Q: What does LDA give for SnGe2Si5 [R3m] (remark: doubtful: the gap is so narrow that the bands may be crossed or inverted)?
A: The calculated smallest direct gap is 0.295 eV.

Q: What does PBEsol give for TaNbCo₄Al₆ [I4/mmm] ((100)-plane biaxial strain: -0.5%)?
A: The density of states within about 0.4 eV of the Fermi level is 0.519 states/eV per atom, the energy relative to the unstrained cell is 0.638 meV/atom and the mean in-plane stress, positive in tension is -1.580 GPa.

Q: What does M05-2X give for MgHgSi₂As₄ [I-4] (in the MgHgSi₂P₄ lattice)?
A: The calculated band gap is 3.76 eV.

Task: estimate the PBEsol result for NaAuICl [R3m].
Answer: formation energy -0.83 eV/atom

Q: What does PET-MAD-S 1.6 (machine-learned potential) give for Ba₂SrCa [Cmm2]?
A: The shear modulus (Hill average) is 6.48 GPa, the Young's modulus (Hill average) is 16.45 GPa, the Poisson's ratio (Hill average) is 0.270, the longitudinal speed of sound in a polycrystal is 2.608 km/s, the transverse speed of sound in a polycrystal is 1.465 km/s and the elastic Debye temperature is 127.4 K.

Q: What does MS-PBEl give for In₂Ga₂Sb₃As [P3m1] ((0001)-plane biaxial strain: +3%)?
A: The density of states within about 0.2 eV of the Fermi level is 0.085 states/eV per atom and the mean in-plane stress, positive in tension is 2.748 GPa.

Task: estimate the r2SCAN result for Pb2Sn2Se2TeS [Cm] (remark: doubtful).
Answer: hole mass (harmonic mean over directions) 0.114 m_e

Q: What does mBEEF give for Ca2PdPtGa4Sn2 [Amm2]?
A: The volume is 21.1 Å³/atom.

Measurements on AgAlTe2 (chalcopyrite, I-42d) find a band gap of 2.27 eV (300 K).
Q: What does B1WC give for AgAlTe₂ [P-4m2]?
A: The calculated band gap is 1.47 eV.

Q: What does PBEsol give for SnPbSi₂O₈ [C2/m]?
A: The bulk modulus is 222 GPa.

Q: What does BEEF-vdW give for PtAsS [Pmn21]?
A: The volume is 19.3 Å³/atom.

Q: What does r2SCAN give for InB4P4Sb [I-4] (on the lattice of GaB4P4Sb)?
A: The mean distance to the nearest neighbour is 2.038 Å and the mean distance from the In site to its 4 nearest neighbours is 2.421 Å.

Task: estimate the r2SCAN+rVV10 result for W₃VSe₄Te₄ [Pmm2].
Answer: density 8.525 g/cm³, mean distance to the nearest neighbour 2.582 Å, lattice constant a 3.429 Å, lattice constant b 13.64 Å, lattice constant c 5.948 Å and mean distance from the V site to its 6 nearest neighbours 2.571 Å

Q: What does r2SCAN give for CaFeMnGe2 [I-4m2]?
A: The volume is 18.0 Å³/atom.

Q: What does HSE06 give for CuHg₂AlSeS₃ [Cm]?
A: The volume is 23.0 Å³/atom.

In the lab, InSb (F-43m) shows a volume of 33.98 Å³/atom (diffraction).
Task: estimate the SCAN+rVV10 result for zincblende InSb.
Answer: volume 34.5 Å³/atom